Calculated properties

When AlO6SbSn (P-31c) is calculated with DFT-HSE06, the ε_∞ is 3.78, the index of refraction is 1.94, the optical anisotropy Δn is 0.055, the R (below E_g) is 0.103 and the clamped-ion polarisability is 11.0 Å³ per formula unit.

When Ba2BrInO3 (P4/nmm) is calculated with DFT-r2SCAN, the ε_∞ is 3.97, the ionic dielectric constant ε_ion is 15.7, the index of refraction is 1.99, the optical anisotropy Δn is 0.010, the R (below E_g) is 0.110 and the clamped-ion polarisability is 16.8 Å³ per formula unit.

We ran r2SCAN+U and HSE06 on AlMo3O14Sr6 (C2) and found that its ε_∞ is 6.31, its ionic dielectric constant ε_ion is 15.9, its index of refraction is 2.51, its optical anisotropy Δn is 0.489, its R (below E_g) is 0.185 and its clamped-ion polarisability is 48.4 Å³ per formula unit.

When BaGeO5Ti (C2/c) is calculated with DFT-HSE06, the ε_∞ is 4.13, the index of refraction is 2.03, the optical anisotropy Δn is 0.187, the R (below E_g) is 0.116 and the clamped-ion polarisability is 13.3 Å³ per formula unit.

We ran DFT-r2SCAN on Ba2N3P (P-1) and found that its ε_∞ is 5.16, its ionic dielectric constant ε_ion is 16.9, its index of refraction is 2.27, its optical anisotropy Δn is 0.231, its R (below E_g) is 0.151 and its clamped-ion polarisability is 14.3 Å³ per formula unit.

We ran DFT-r2SCAN on BaCa2Si3O9 (P-1) and found that its ε_∞ is 2.88, its ionic dielectric constant ε_ion is 7.14, its index of refraction is 1.70, its optical anisotropy Δn is 0.018, its R (below E_g) is 0.067 and its clamped-ion polarisability is 18.3 Å³ per formula unit. When it is measured, the refractive index is 1.668 (single crystal, at 589 nm, along c).

We ran r2SCAN+U and HSE06 on K2MnF5·H2O (P2_1/m) and found that its ε_∞ is 2.07, its ionic dielectric constant ε_ion is 3.81, its index of refraction is 1.44, its optical anisotropy Δn is 0.009, its R (below E_g) is 0.033 and its clamped-ion polarisability is 9.23 Å³ per formula unit. Experiment gives it a refractive index of 1.406 (single crystal, at 589 nm, least principal value).

When Au2MgO4Pt (P2/m) is calculated with DFT-HSE06, the ε_∞ is 8.05, the index of refraction is 2.84, the optical anisotropy Δn is 0.415, the R (below E_g) is 0.229 and the clamped-ion polarisability is 17.1 Å³ per formula unit.

We ran r2SCAN and r2SCAN+rVV10 on MoSe2 (molybdenum diselenide) (P-6m2) and found that its ε_∞ is 12.3, its ionic dielectric constant ε_ion is 0.29, its index of refraction is 3.50, its optical anisotropy Δn is 1.530, its R (below E_g) is 0.309 and its clamped-ion polarisability is 12.0 Å³ per formula unit. Measurements on MoSe2 (2H, P63/mmc) find an electronic permittivity of 17.1 (in the basal plane, infrared reflectivity) and a refractive index of 4.93 (at 590 nm, Kramers-Kronig reflectivity). Measurements on MoSe2 (layered, uniaxial, P63/mmc) find a size of the birefringence of 1.44 (at 1550 nm, optically negative, spectroscopic ellipsometry).

When Li2B6O9F2 (Cc) is calculated with DFT-HSE06, the ε_∞ is 2.22, the index of refraction is 1.49, the optical anisotropy Δn is 0.062, the R (below E_g) is 0.039 and the clamped-ion polarisability is 13.5 Å³ per formula unit.

When Be2SSe (I-42d) is calculated with DFT-r2SCAN, the ε_∞ is 5.29, the ionic dielectric constant ε_ion is 2.03, the index of refraction is 2.30, the optical anisotropy Δn is 0.001, the R (below E_g) is 0.155 and the clamped-ion polarisability is 8.85 Å³ per formula unit.

When Ag2Cr2SnS6 (C2/m) is calculated with r2SCAN and PBEsol+U, the ε_∞ is 7.91, the ionic dielectric constant ε_ion is 2.39, the index of refraction is 2.81, the optical anisotropy Δn is 0.307, the R (below E_g) is 0.226 and the clamped-ion polarisability is 40.9 Å³ per formula unit.

We ran DFT-r2SCAN on Cu2InO4Sc (P-3m1) and found that its ε_∞ is 5.25, its ionic dielectric constant ε_ion is 5.29, its index of refraction is 2.29, its optical anisotropy Δn is 0.203, its R (below E_g) is 0.154 and its clamped-ion polarisability is 14.8 Å³ per formula unit.

When monoclinic promethium sesquioxide is calculated with DFT-r2SCAN, the ε_∞ is 4.28, the ionic dielectric constant ε_ion is 22.4, the index of refraction is 2.07, the optical anisotropy Δn is 0.046, the R (below E_g) is 0.121 and the clamped-ion polarisability is 9.57 Å³ per formula unit.

We ran DFT-HSE06 on LaMgAl11O19 (lanthanum magnesium hexaluminate) (P6_3mc) and found that its ε_∞ is 3.18, its index of refraction is 1.78, its optical anisotropy Δn is 0.006, its R (below E_g) is 0.079 and its clamped-ion polarisability is 30.0 Å³ per formula unit. Experiment gives LaMgAl11O19 (hexagonal, P63/mmc) a refractive index of 1.769 (single crystal, in the basal plane).

When Cu3STe3V (R3m) is calculated with DFT-r2SCAN, the ε_∞ is 9.48, the ionic dielectric constant ε_ion is 0.57, the index of refraction is 3.08, the optical anisotropy Δn is 0.151, the R (below E_g) is 0.260 and the clamped-ion polarisability is 34.0 Å³ per formula unit.

When BaIrO4 (P-1) is calculated with DFT-HSE06, the ε_∞ is 4.33, the index of refraction is 2.08, the optical anisotropy Δn is 0.547, the R (below E_g) is 0.123 and the clamped-ion polarisability is 12.4 Å³ per formula unit.

We ran r2SCAN+U and HSE06 on SrFe3(CO3)4 (R3) and found that its ε_∞ is 2.98, its ionic dielectric constant ε_ion is 7.17, its index of refraction is 1.73, its optical anisotropy Δn is 0.199, its R (below E_g) is 0.071 and its clamped-ion polarisability is 20.7 Å³ per formula unit.

When Pr(HCO2)3 (praseodymium formate) (R3m) is calculated with DFT-HSE06, the ε_∞ is 2.81, the index of refraction is 1.68, the optical anisotropy Δn is 0.016, the R (below E_g) is 0.064 and the clamped-ion polarisability is 12.1 Å³ per formula unit.

We ran r2SCAN and HSE06 on AgF8Sr2Zn (P-1) (remark: has imaginary modes) and found that its ε_∞ is 2.33, its index of refraction is 1.53, its optical anisotropy Δn is 0.129, its R (below E_g) is 0.044, its clamped-ion polarisability is 13.2 Å³ per formula unit and its highest polar longitudinal optical phonon frequency is 500 cm⁻¹.

When K4P2PdS8 (P-1) is calculated with r2SCAN and r2SCAN+rVV10, the ε_∞ is 3.98, the ionic dielectric constant ε_ion is 3.12, the index of refraction is 1.99, the optical anisotropy Δn is 0.289, the R (below E_g) is 0.110 and the clamped-ion polarisability is 45.2 Å³ per formula unit.

When YBO2Se (Cmc21) is calculated with DFT-HSE06, the ε_∞ is 3.80, the index of refraction is 1.95, the optical anisotropy Δn is 0.347, the R (below E_g) is 0.104 and the clamped-ion polarisability is 11.2 Å³ per formula unit.

We ran DFT-r2SCAN on Lu2O7Zr2 (C2/m) and found that its ε_∞ is 3.60, its ionic dielectric constant ε_ion is 7.37, its index of refraction is 1.90, its optical anisotropy Δn is 0.055, its R (below E_g) is 0.096 and its clamped-ion polarisability is 19.2 Å³ per formula unit.

When GaLiO8Rh4 (F-43m) is calculated with DFT-r2SCAN, the ε_∞ is 6.56, the ionic dielectric constant ε_ion is 3.41, the index of refraction is 2.56, the optical anisotropy Δn is 0.000, the R (below E_g) is 0.192 and the clamped-ion polarisability is 23.6 Å³ per formula unit.